Simulation summary

ZrTiMo2N2 [Pm] was studied in AM05, where its electronic density of states near the Fermi level (within about 0.2 eV) equals 0.570 states/eV per atom.
Within PBEsol, AuAlS2 [R-3m] ((0001) plane strained biaxially by -1%) is found to have a calculated minimum direct energy gap of 1.970 eV.
Within HSE06, NaGeO6I [P312] ((0001) plane strained biaxially by -3%) is found to have a calculated E_gap of 5.26 eV.
La3In2 [Immm] (-2.4% biaxial strain in the (010) plane) was studied in PBEsol, where its electronic density of states near the Fermi level (within about 0.2 eV) equals 0.861 states/eV per atom, its elastic strain energy equals 7.662 meV per atom and its mean in-plane stress (negative in compression) equals -1.752 GPa.
Within DD-RSH-CAM, BaPb3O4 [I4mm] (fixed SrPb3O4 cell) is found to have a calculated E_gap of 3.25 eV.
Within PET-OMAD-S (machine-learned potential), TeSe5 [C2] is found to have a VRH shear modulus G of 23.31 GPa, an isotropic Young's modulus in the Voigt–Reuss–Hill (VRH) scheme of 55.17 GPa, a frequency of the highest optical mode at Γ in the computed cell of 214.3 cm⁻¹, a ΔE_mix vs. P3121 Te and P3121 Se of -3.306 meV per atom, a Voigt-Reuss-Hill Poisson ratio ν_VRH of 0.184 and a vL (polycrystal) of 3.242 km s⁻¹.
4H-SnS2 [P63mc] was studied in LDA (VWN), where its calculated E_gap equals 1.08 eV. Experimentally, SnS2 (P63mc) has a band gap of 2.22 eV (4-layer polytype, optical absorption).
Al4SiC4 [P63mc] (+0.75% uniaxial strain along [11-20]) was studied in LDA, where its cell volume per atom equals 10.9 Å^3/atom. As measured, unstrained Al4SiC4 (P63mc) has a volume of 11.20 Å³/atom (298 K, diffraction).
Within HSE03, ZrPdGe [P-62m] is found to have a calculated E_gap of 0.00 eV.
Within PBEsol, BaCaSn3O8 [Cm] is found to have an electron effective mass of 0.36 m_0.
Within r2SCAN, FeZn2Cu [P4/mmm] is found to have an electronic density of states near the Fermi level (within about 0.2 eV) of 0.407 states/eV per atom, a mean carrier speed at the Fermi energy of 6.101 10⁵ m/s, a spin polarisation in the vicinity of the Fermi level of -31.28 % and a highest spin moment of any atom of 2.847 μ_B.
Au3Cu [I4/mmm] (-1.2% biaxial strain in the (100) plane) was studied in PET-OMAD-S (machine-learned potential), where its elastic strain energy equals 1.126 meV per atom and its mean in-plane stress (negative in compression) equals -1.023 GPa.